Simulation summary

| compound | symmetry | system | lab value | method | V/N [Å³/atom] |
|---|---|---|---|---|---|
| Cr1 O4 Pb2 | I4/mmm | - | - | r2SCAN | 13.3 |
| B3 N2 P1 | I-4m2 | - | - | r2SCAN | 7.7 |
| SrC2 | C2/m | - | SrC2 (I4/mmm): volume 19.09 Å³/atom (diffraction) | HSE06 | 19.3 |
| Mg2 Sc1 Y3 | P4/mmm | - | - | rMS-RPBEl | 28.9 |
| K2SnH6 | P-3m1 | - | - | r2SCAN+D3(BJ) | 13.8 |
| Al4 Sr1 Y1 | F-43m | -0.5% biaxial strain in the (110) plane | - | HSE06 | 21.6 |
| As1 N6 Sb1 | R3 | - | - | r2SCAN | 11.8 |
| I1 K1 O6 Pt1 | P312 | +0.75% biaxial strain in the (11-20) plane | - | PBEsol | 15.7 |
| Ag1 Au1 Te4 | P2/c | - | volume 27.81 Å³/atom (diffraction) | r2SCAN | 29.4 |
| rock-salt calcium oxide | Fm-3m | - | volume 13.94 Å³/atom (298 K, diffraction) | MS2 | 14.0 |
| Na2BaSnBr6 | R3 | - | - | MACE-MPA-0 (machine-learned potential) | 35.7 |
| LaAuCu4 | F-43m | - | - | WC | 15.3 |
| Ba2 Cl3 S3 Sr1 Tl3 | Cm | - | - | rVV10 | 32.8 |
| TiAg5 | P4/mmm | - | - | PBEsol | 16.6 |
| Hg4 S3 Se1 | Cm | - | - | Stillinger-Weber (force field) | 25.8 |
| V3Ni2 | I4/mmm | +1% uniaxial strain along [001] | - | r2SCAN+rVV10 | 11.9 |
| nickel metasilicate (NiSiO3) | R-3 | - | - | HSEsol | 8.5 |
| Ni2 Sn1 Ti1 | Fm-3m | - | volume 14.11 Å³/atom (diffraction) | rMS-RPBEl | 14.0 |
| Ag1 Al3 Cu1 | I4mm | - | - | r2SCAN | 15.1 |
| Cd1 In1 Rh2 | Fm-3m | - | - | MACE-MPA-0 (machine-learned potential) | 16.9 |
| zinc telluride (ZnTe) | C2/m | - | ZnTe (F-43m): volume 28.08 Å³/atom (diffraction) | rVV10 | 28.8 |
| niobium monosulfide (NbS) | P-6m2 | +1% biaxial strain in the (10-10) plane | unstrained NbS (P-6m2): volume 15.55 Å³/atom (diffraction) | HSE06 | 15.4 |
| Mg2 Rh4 Si1 Zn1 | P4/mmm | - | - | MACE-MPA-0 (machine-learned potential) | 14.0 |
| Zr3Se2S | R32 | - | - | PET-OMAD-S (machine-learned potential) | 18.7 |